Computed values

According to HSE06, SrCaPb₄Sn₂Te₈ in I4/mmm, No. 139 has a volume of 34.2 Å³ per atom.
At the SG4 level, Au₁₂ZnCu₃ in Im3̄m, No. 229 shows a volume of 15.8 Å³ per atom.
In experiments on Nb2O5 (C2/c), the volume is 11.91 Å³/atom (diffraction). According to SevenNet-0+D3(BJ) (machine-learned potential), zeta-niobium(V) oxide has a volume of 12.3 Å³ per atom.
According to LAK, BeAg₂SiTe₂Se₂ in C2, No. 5 has a volume of 26.6 Å³ per atom.
According to r2SCAN, orthorhombic MnAl₆ has a volume of 14.9 Å³ per atom.
According to SevenNet-0 (machine-learned potential), Ba₂MgF₆ in I4/mmm, No. 139 has a volume of 15.5 Å³ per atom.
According to r2SCAN, YNbN₂ in P6₃/mmc, No. 194 has a volume of 12.2 Å³ per atom.
According to PET-MAD-S 1.6 (machine-learned potential), K₂Sn₄Se₅S₃ in P1, No. 1 has a volume of 32.0 Å³ per atom.